First-principles data

formula; symmetry; case; method; remark; result; experiment
Ga4AlSb5; Cm, No. 8; -; PET-MAD-S 1.6 (machine-learned potential); -; ΔHf -0.2 eV/atom; -
Nb2PbO6; C2/c, No. 15; -; MACE-MPA-0 (machine-learned potential); -; lowest zone-center optical phonon frequency (negative if imaginary) 49.38 1/cm; -
Sr3V2O8; R-3m, No. 166; biaxial ε∥ = +1.5%, (0001) plane; PBEsol; -; atomic volume 14 Å³ per atom; unstrained Sr3V2O8 (R-3m): volume = 14.10 Å³/atom (diffraction)
La3Au2Sn4; C2/m, No. 12; -; r2SCAN; -; bulk modulus K 66 GPa; -
Cs4Li3AgTi2Te8; C2; -1% biaxial strain in the (001) plane; HSE06; -; theoretical lowest direct band-gap energy E_dir 2.280 eV; -
Pb4H6Cl10Si4; P-1, No. 2; pressurized to 4.5 GPa; rVV10; -; theoretical energy gap 1.3 eV; -
Ag2CuIn9; C2/m, No. 12; -; PBEsol; -; average DOS within approximately ±0.4 eV of the Fermi level 0.379 states/eV per atom; -
UPtIn; P-62m, No. 189; -; MS0; -; theoretical energy gap 0.0 eV; -
Ni3Mg; I4/mmm, No. 139; in the Pd3Mg lattice; r2SCAN; doubtful: the average over energy may be far from the value at the Fermi level itself, and can even change the other way; average DOS within approximately ±0.2 eV of the Fermi level 0.963 states/eV per atom; -
NaAu3TiTe4; P-43m, No. 215; -; r2SCAN; -; "unit cell dimension a 6.480 angstrom; crystal density 7.154 g/cm^3; mean NN distance 2.719 angstrom"; -
C3H5N3O8; Cmc21; -; rVV10; -; atomic volume 10 Å³ per atom; volume = 10.48 Å³/atom (293 K, diffraction)
ZnTe; P6422; -; PBE0; -; atomic volume 26 Å³ per atom; ZnTe (F-43m): volume = 28.22 Å³/atom (diffraction)
Cd9Li; Pmmm; -; optPBE-vdW; doubtful: it relaxed to a cell whose proportions differ from the given one's by over 8%; theoretical energy gap 0.0 eV; -
Rb2VBr5; I4mm, No. 107; uniaxial strain ε = -0.8% along [001]; WC; -; "spin polarization near the Fermi level 100 %; maximum local spin moment 1.829 Bohr magnetons"; -
HfTiGe2O8; C2/m, No. 12; -; r2SCAN; -; atomic volume 10 Å³ per atom; -
TaV2Ge2; P4/mbm; -; optPBE-vdW; -; average DOS within approximately ±0.2 eV of the Fermi level 0.910 states/eV per atom; -
BaCa3S4; Cmmm, No. 65; -; r2SCAN; -; atomic volume 26 Å³ per atom; -
Ba3HfMn2O9; P-3m1; +4.5% shear strain between [0001] and [11-20]; PBEsol+U; -; maximum local spin moment 2.853 Bohr magnetons; -
HfVS3Te; P3m1, No. 156; biaxial ε∥ = +3%, (0001) plane; TM; -; magnetic moment per atom 0.2 μB/atom; -
CdBe2ZnS4; P3m1, No. 156; -; HSE06; -; theoretical energy gap 3.0 eV; -
Ge2ZrSnO6; Pm, No. 6; -; HSE06; -; ΔHf -1.9 eV/atom; -
ZrPt3Ge2Si2; Pm, No. 6; -; r2SCAN; -; atomic volume 17 Å³ per atom; -
TiW2Re4; I4mm, No. 107; -; PET-MAD-S 1.6 (machine-learned potential); without LO-TO splitting; top zone-centre optical mode 284 1/cm; -
LuNi3Si2; P6/mmm; -; MACE-MPA-0 (machine-learned potential); -; lowest zone-center optical phonon frequency (negative if imaginary) 43.26 1/cm; -